First-principles data

| formula | symmetry | system | theory | remark | highest Γ-point phonon frequency [cm-1] | experiment |
|---|---|---|---|---|---|---|
| orthorhombic ordered Al$_{1.5}$Ga$_{0.5}$SbBi | Fmm2 | uniaxial strain ε = -1% along [010] | hybrid DFT (HSE06) | without LO-TO splitting | 325 | - |
| monoclinic HfZr$_5$Al$_3$N$_3$ | Cm | at the lattice parameters of HfZr$_5$Ga$_3$N$_3$ | DFT (r2SCAN) | without LO-TO splitting | 532 | - |
| Te2SeSO8 | Cm, no. 8 | +3% (010) biaxial strain, out-of-plane dimension fixed | DFT (PBEsol) | without LO-TO splitting | 932 | - |
| orthorhombic ScPb$_2$NbO$_6$ | Amm2 | - | DFT (r2SCAN) | without LO-TO splitting | 742 | - |
| tetragonal BaAu$_2$O$_2$ | I4$_1$/amd | - | MACE-MPA-0 (machine-learned potential) | without LO-TO splitting | 498 | - |
| cubic Ni$_2$Si | Fm-3m | - | DFT (r2SCAN) | without LO-TO splitting | 406 | - |
| triclinic I$_8$BrCl$_3$ | P1 | under biaxial strain of -1.5% in the (100) plane | HSE06+D3(BJ) | without LO-TO splitting | 341 | - |
| tetragonal Hf$_4$CuGa | I422 | at the lattice parameters of Ta$_4$CuGa | DFT (PBEsol) | without LO-TO splitting | 283 | - |
| Ag2MgSnCl6 | R3 | - | hybrid DFT (HSE06) | without LO-TO splitting | 244 | - |
| trigonal ordered In$_{0.5}$Al$_{0.5}$P | P3m1 | under 1 GPa | DFT (r2SCAN) | without LO-TO splitting | 423 | - |
| orthorhombic ordered ZnSe$_{0.5}$Te$_{0.5}$ | Pmc2$_1$ | - | Stillinger-Weber (force field) | without LO-TO splitting | 317 | - |
| tetragonal CaGaAlTe$_4$ | P4/nbm | - | DFT (r2SCAN) | without LO-TO splitting | 327 | - |
| tetragonal TiNbZn$_2$ | P4/mmm | uniaxial strain ε = +2% along [100] | PET-MAD-S 1.6 (machine-learned potential) | without LO-TO splitting | 289 | - |
| cubic Mn$_4$Ni$_4$BiSb$_3$ | P-43m | - | DFT (r2SCAN) | without LO-TO splitting | 233 | - |
| cubic KTaO$_3$ | Pm-3m | initially P4mm | DFT (r2SCAN) | doubtful: the cell's symmetry or starting geometry may have kept it from a lower structure; without LO-TO splitting | 531 | highest zone-centre phonon = 543 cm⁻¹ (powder, 300 K, infrared reflectivity) |
| tetragonal Ag$_3$Te$_2$ | P4mm | - | SevenNet-0 (machine-learned potential) | without LO-TO splitting | 128 | - |
| Hf2SnS6 | P-3m1 | at 0.5 GPa | HSE06+D3 | without LO-TO splitting | 374 | - |
| cubic Ra$_2$CdSeO$_6$ | Fm-3m | - | hybrid DFT (HSE06) | without LO-TO splitting | 689 | - |
| delafossite ScCuO2 | R-3m | - | DFT-LDA | without LO-TO splitting | 719 | - |
| tetragonal Ca$_3$PtO$_4$ | I4/mmm | - | hybrid DFT (HSE06) | without LO-TO splitting | 746 | - |
| ScMgPt2Al | I-4m2 | - | DFT (PBEsol) | without LO-TO splitting | 411 | - |
| MoSi2-type Ti$_2$Pd | I4/mmm | -4.5% biaxial (100) strain at constant perpendicular cell length | DFT (r2SCAN) | without LO-TO splitting | 357 | - |
| cubic VNb | Fd-3m | - | DFT (PBEsol) | without LO-TO splitting | 241 | - |
| cubic Ag$_3$AsO$_4$ | P-43n | +3% biaxial (001) strain at constant perpendicular cell length | PET-OMAD-S (machine-learned potential) | without LO-TO splitting | 709 | - |
| YZnNiGe2 | I-4m2 | - | PET-OMat-S (machine-learned potential) | without LO-TO splitting | 255 | - |
| rhombohedral CdHfO$_3$ | R-3 | - | DFT (PBEsol) | without LO-TO splitting | 640 | - |
| tetragonal ordered Ca$_{0.25}$Sr$_{0.75}$S | P4/mmm | under biaxial strain of -1.5% in the (100) plane | DFT (PBEsol) | without LO-TO splitting | 292 | - |
| Pd7Sb | Fm-3m | - | GFN1-xTB (tight binding) | without LO-TO splitting | 236 | - |
| cubic VWMoRu | F-43m | - | DFT (PBEsol) | without LO-TO splitting | 238 | - |
| cubic Cr$_3$Al | Fm-3m | - | DFT (PBEsol) | doubtful; without LO-TO splitting | 384 | - |
| orthorhombic NaAlH$_4$ | Cmcm | at the lattice parameters of NaGaH$_4$ | r²SCAN+D3(BJ) | without LO-TO splitting | 1887 | unstrained NaAlH4 (I41/a): highest zone-centre phonon = 1762 cm⁻¹ (Raman) |
| beta-Ga$_2$O$_3$ | C2/m | under biaxial strain of +3% in the (010) plane | DFT (r2SCAN) | without LO-TO splitting | 710 | unstrained Ga2O3 (monoclinic beta, C2/m): highest zone-centre phonon = 766.9 cm⁻¹ (single crystal, 293 K, polarized micro-Raman) |